{"compound": "DyTiO3Cl", "space_group": "C2/m", "method": "r2SCAN+rVV10", "remark": "4f levels left out", "theoretical band gap [eV]": 3.7}
{"compound": "4H-SnS2", "space_group": "P63mc", "method": "HSE06+D3", "volume [Å³/atom]": 22}
{"compound": "nickel tungsten oxide", "space_group": "P2/c", "method": "HSE06, on the structure from r2SCAN", "electronic permittivity": 5.02}
{"compound": "Co3Pt5", "space_group": "Cmmm", "method": "DFT (r2SCAN)", "magnetic moment [μB/atom]": 1.0}
{"compound": "Li3CrV2O6", "space_group": "C2/m", "method": "hybrid DFT (HSE06)", "free path beyond which half of the heat is carried at 300 K by the Boltzmann equation in HSE06 [nm]": 18.4, "share of the heat-carrying phonons' scattering that is by four-phonon collisions at 300 K by the Boltzmann equation in HSE06 [%]": 12.5}
{"compound": "MgGa2SnN4", "space_group": "Pmn2_1", "method": "DFT (r2SCAN)", "electronic permittivity by r2SCAN": 5.59}
{"compound": "Mg2Ge2AsP3", "space_group": "C2", "method": "Boltzmann equation in r2SCAN+rVV10", "share of the lattice thermal conductivity that is tunnelling between modes at 300 K by the Boltzmann equation in r2SCAN [%]": 0.55, "ratio of the lattice thermal conductivity in r2SCAN with dispersion forces at 300 K in the best direction to that in the worst": 1.17, "lattice thermal conductivity in r2SCAN with dispersion forces at 300 K in the worst direction [W/(m K)]": 15.33, "mean width of the phonons, as a share of their frequency, in r2SCAN with dispersion forces at 300 K [%]": 0.8, "mean lattice thermal conductivity at 300 K by the Boltzmann equation in r2SCAN [W/(m K)]": 16.70}
{"compound": "CuMg2InS4", "space_group": "I-42m", "method": "ensemble Monte Carlo (on r2SCAN's valleys corrected by HSE06)", "fall of the electrons' velocity between the field of its maximum and twice that field at 600 K [%]": 26, "maximum drift velocity of electrons at 600 K [10⁷ cm/s]": 1.156, "field at which electrons reach 90% of their maximum velocity at 600 K [kV/cm]": 78, "electron mobility along the field by Monte Carlo at 600 K [cm²/(V s)]": 160, "field at the electrons' peak velocity at 600 K [kV/cm]": 110, "mean energy of electrons at 100 kV/cm and 600 K [eV]": 0.263}
{"compound": "Sc4Pd2In5(100)", "space_group": "Pbam", "method": "DFT (r2SCAN)", "work function [eV]": 4.2}
{"compound": "Cd3ZnS4", "space_group": "P-43m", "method": "Boltzmann equation in r2SCAN", "share of the lattice thermal conductivity that is tunnelling between modes at 300 K by the Boltzmann equation in r2SCAN [%]": 1.36, "ratio of the best direction's lattice thermal conductivity to the worst's at 300 K by the Boltzmann equation in r2SCAN": 1.00, "lattice thermal conductivity in its worst direction at 300 K by the Boltzmann equation in r2SCAN [W/(m K)]": 10.59, "mean width of the phonons, as a share of their frequency, at 300 K by the Boltzmann equation in r2SCAN [%]": 0.80, "mean lattice thermal conductivity in r2SCAN at 300 K [W/(m K)]": 10.59}
{"compound": "InGa3O6", "space_group": "Cm", "method": "hybrid DFT (HSE06)", "theoretical band gap [eV]": 3.7, "measured": "In0.5Ga1.5O3 (alloy, monoclinic beta-Ga2O3 type (dominant), C2/m): band gap 4.55 eV (film)"}
{"compound": "LiTaO2", "space_group": "P63/mmc", "method": "r2SCANh, of the electrons alone, at long wavelengths", "birefringence": 1.138, "refractive index": 2.680}
{"compound": "V8Sn", "space_group": "I4/mmm", "method": "the bands' velocities (r2SCAN, with PBEsol's spin-orbit correction)", "plasma energy in r2SCAN [eV]": 3.40}
{"compound": "MoNi8", "space_group": "I4/mmm", "method": "r2SCAN, for the best-conducting or the mean polarisation", "remark": "above a zero of ε1 at 11.03 eV that is too damped to count", "energy of the lowest plasmon for the best-conducting or the mean polarisation [eV]": 12.65}
{"compound": "hcp Mg", "space_group": "P63/mmc", "method": "DFT (r2SCAN)", "formation energy [eV/atom]": 0.0}
{"compound": "magnesium dithiocyanate(111)", "space_group": "C2/m", "method": "DFT (r2SCAN)", "surface energy [J/m2]": 0.1}
{"compound": "Mo2Ga5", "space_group": "P4/mbm", "method": "DFT (r2SCAN)", "theoretical band gap [eV]": 0.0}
{"compound": "Y2CuGe4O12", "space_group": "P-1", "method": "DFT (r2SCAN)", "volume [Å³/atom]": 13}
{"compound": "zirconium(I) chloride", "space_group": "R-3m", "method": "r2SCAN+D4", "volume [Å³/atom]": 23, "measured": "volume 22.37 Å³/atom (diffraction)"}
{"compound": "LiZn3GaS5", "space_group": "P1", "method": "r2SCAN+rVV10", "density [g/cm³]": 3.69, "energy above competing phases [meV/atom]": 9, "cohesive energy [eV/atom]": 3.56}
{"compound": "Ag2BeGeO4", "space_group": "I-4", "method": "hybrid DFT (HSE06)", "lattice thermal conductivity along a at 300 K by the Boltzmann equation in HSE06 [W/(m K)]": 2.41, "lattice thermal conductivity along b at 300 K by the Boltzmann equation in HSE06 [W/(m K)]": 2.41, "lattice thermal conductivity along c at 300 K by the Boltzmann equation in HSE06 [W/(m K)]": 1.74, "free path beyond which half of the heat is carried at 300 K by the Boltzmann equation in HSE06 [nm]": 16.3, "mean lattice thermal conductivity with one isotope of each element at 300 K by the Boltzmann equation in HSE06 [W/(m K)]": 2.19, "share of the heat-carrying phonons' scattering that is by four-phonon collisions at 300 K by the Boltzmann equation in HSE06 [%]": 30.7}
{"compound": "Zr12Tl3Sn(012)", "space_group": "Pmmm", "method": "DFT (r2SCAN)", "surface energy [J/m2]": 1.7}
{"compound": "chromium thiochloride", "space_group": "Pmmn", "method": "r2SCAN+rVV10", "shear modulus [GPa]": 29, "Young's modulus [GPa]": 69}
{"compound": "Ba3O2Cl", "space_group": "P-3m1", "method": "DFT (r2SCAN)", "resistivity at 300 K [μΩ cm]": 61}
{"compound": "RhPt3Bi8", "space_group": "P2/m", "method": "r2SCAN+rVV10", "magnetic moment [μB/atom]": 0.0}
{"compound": "YRhGe2(001)", "space_group": "Immm", "method": "DFT (r2SCAN)", "surface energy [J/m2]": 1.3}
{"compound": "Ga2BP3O12", "space_group": "P63/m", "system": "(0001) surface", "method": "DFT (r2SCAN)", "surface energy [J/m2]": 0.8}
{"compound": "AgFeMo2O8", "space_group": "P2/c", "method": "r2SCAN+U", "remark": "without LO-TO splitting", "highest zone-center phonon [cm-1]": 933}
{"compound": "Föppl-structure dilithium peroxide", "method": "PBE0", "static dielectric constant": 10}
{"compound": "AgGaCr4S8", "space_group": "F-43m", "method": "DFT (r2SCAN)", "volume [Å³/atom]": 18}
{"compound": "Rb2Zn3SiP4", "space_group": "Ibam", "system": "(123) surface", "method": "r2SCAN+rVV10", "surface energy [J/m2]": 0.5}
{"compound": "HgBeSe2", "space_group": "I-42d", "system": "temperature: 300, bands: hse06, carriers: electrons, doping: 19", "method": "phonons at Γ and the response to a field (r2SCAN)", "static permittivity, as AMSET was given it": 15.5, "polar phonon's effective energy [meV]": 16}